First-principles data

Q: What does MACE-MPA-0 (machine-learned potential) give for BaSr4Mg [P4/mmm, no. 123]?
A: The volume is 50.0 Å^3/atom.

Q: What does TM give for CoAgSn2 [P-3m1, no. 164] (remark: doubtful: the cell isn't fully relaxed)?
A: The volume is 19.1 Å^3/atom.

Task: estimate the rVV10 result for SiAsS [P-1] (+2.4% uniaxial strain along [100]).
Answer: volume 23.9 Å^3/atom

Task: estimate the LDA result for HfPdCu4 [F-43m, no. 216].
Answer: volume 12.6 Å^3/atom

Q: What does vdW-DF-C09 give for W4TaN5 [P-6m2, no. 187]?
A: The volume is 10.3 Å^3/atom.

Task: estimate the PBEsol result for Sc2AgGa3 [Pmm2, no. 25].
Answer: volume 17.5 Å^3/atom

Task: estimate the r2SCAN result for MnFe3 [Pm-3m, no. 221].
Answer: volume 12.8 Å^3/atom

As measured, CuC4N2H4Cl2 (C2/m) has a volume of 11.66 Å³/atom (293 K, diffraction).
Task: estimate the r2SCAN+D4 result for CuC4N2H4Cl2 [C2/m].
Answer: volume 11.4 Å^3/atom